Within HSE06@PBE, ZrSi7C8 (P3m1, #156) is found to have a theoretical E_g (direct) of 1.423 eV.
Within r²SCAN, YLaAl2O6 (R3) (on the lattice of YLuAl2O6) is found to have a theoretical E_g (direct) of 5.142 eV.
InAlN2 (Pmn2_1, #31) was studied in PW91, where its theoretical E_g (direct) equals 1.120 eV. In the lab, Al0.5In0.5N (alloy, wurtzite, P63mc) shows an optical gap of 2.56 eV (film, sputtered on sapphire, degenerate n-type 10^20-10^21 cm-3, Burstein-Moss shifted).
In3GaP4 (P-43m, #215) (-2.4% axial strain in the [110] direction) was studied in GW (G₀W₀@PBE), where its theoretical E_g (direct) equals 1.303 eV. When In0.75Ga0.25P (P63mc) is measured, the band gap is 1.6 eV (nanostructure, 10 K, photoluminescence assigned to band-to-band emission).
SnGe3TeSe3 (Pm, #6) (biaxially strained by +2.4% in the (001) plane) was studied in GW (G₀W₀@PBE), where its theoretical E_g (direct) equals 1.067 eV.
Cs2InBiBrCl5 (I4mm, #107) (-2.25% axial strain in the [001] direction) was studied in PBE+D3(BJ), where its theoretical E_g (direct) equals 1.244 eV.
Within r²SCAN, In2SeS (Pmn2_1, #31) (under biaxial strain of +1.6% in the (001) plane, other dimensions fixed) is found to have a theoretical E_g (direct) of 1.843 eV.
Within PBEsol, spinel CdGa2O4 (Fd-3m, #227) is found to have a theoretical E_g (direct) of 1.599 eV. Measurements on it find a band gap of 3.5 eV (powder, diffuse reflectance).
GeSc2Se2Te2 (I-4m2, #119) (biaxially strained by +2% in the (001) plane) was studied in mBJ, where its theoretical E_g (direct) equals 1.016 eV.
CaPbSn2O6 (P4/mmm, #123) (external pressure of 20 GPa) was studied in HSE06@PBE, where its theoretical E_g (direct) equals 5.124 eV.
ScAlN2 (P3m1, #156) was studied in GW (G₀W₀@PBE), where its theoretical E_g (direct) equals 4.497 eV.
Within PBE+D3, LiH2OCl (Cmcm) (+1.5% biaxial strain in the (100) plane, other dimensions held) is found to have a theoretical E_g (direct) of 5.279 eV.
Within r²SCAN, SeBr (Aea2) (at 2 GPa) is found to have a theoretical E_g (direct) of 1.498 eV.
HfPtSe4 (C2/m, #12) was studied in r2SCAN+D3(BJ), where its theoretical E_g (direct) equals 0.654 eV.
Al2S3 (Cc) was studied in PBE+D3(BJ), where its theoretical E_g (direct) equals 2.897 eV. In experiments on Al2S3 (P61), the band gap is 4.1 eV.
Pb2HfTiO6 (Pmm2) (-1.6% biaxial strain in the (001) plane) was studied in r2SCANh (remark: doubtful: the k-points may have missed a band edge, or a crossing of bands), where its theoretical E_g (direct) equals 3.548 eV.